Calculated properties

1. ZrTe (P4/nmm), +1.2% biaxial strain parallel to (001): HSE06+D3(BJ) calculated VBM–CBM gap 0.00 eV
2. ordered SrSe0.5Te0.5 (P4/mmm): HSE06 hybrid DFT calculated VBM–CBM gap 2.70 eV
3. ordered Ga0.5Al0.5BP2 (Pm): DFT-LDA volume per atom 15.5 Å³/atom
4. Mg3Ca (Pm-3m), at the lattice parameters of Mg3Y: r2SCAN meta-GGA (remark: without LO-TO splitting) maximum zone-center phonon frequency (no LO-TO splitting) 251 cm-1
5. ordered Sn0.25Si0.25Ge0.5 (Fmm2), +4.5% biaxial strain parallel to (010): PET-OMat-S (machine-learned potential) E_strain 33.19 meV/atom, average in-plane normal stress (+ tensile, − compressive) 3.945 GPa
6. BiPO4 (Cmcm), pressurized to 4 GPa: HSE06 hybrid DFT calculated VBM–CBM gap 5.16 eV [observed: BiPO4 (P21/c) at ambient pressure: band gap = 4.49 eV (powder, diffuse reflectance)]
7. Nb2PdNiZn2In2 (P-4m2): r2SCAN meta-GGA formation enthalpy -0.03 eV atom⁻¹
8. YCuMnGe2 (I-4m2), +0.75% uniaxial strain along [110]: HISS magnetic moment 0.82 μB per atom
9. Sn3S3Se2Te (P3m1): optB88-vdW DOS near E_F (about ±0.2 eV) 0.172 states/eV per atom
10. Y3Co2Ga (P4/mmm), -0.75% biaxial strain parallel to (001): DFT-LDA (remark: doubtful) magnetic moment 0.12 μB per atom
11. ordered Au2SnSe1.5S0.5Te (P1), at the lattice parameters of Ag4Sn2Se3STe2: HSE06 hybrid DFT calculated minimum direct band gap 1.583 eV
12. Ti3Si4 (I4/mmm): HSE06 hybrid DFT DOS near E_F (about ±0.2 eV) 0.535 states/eV per atom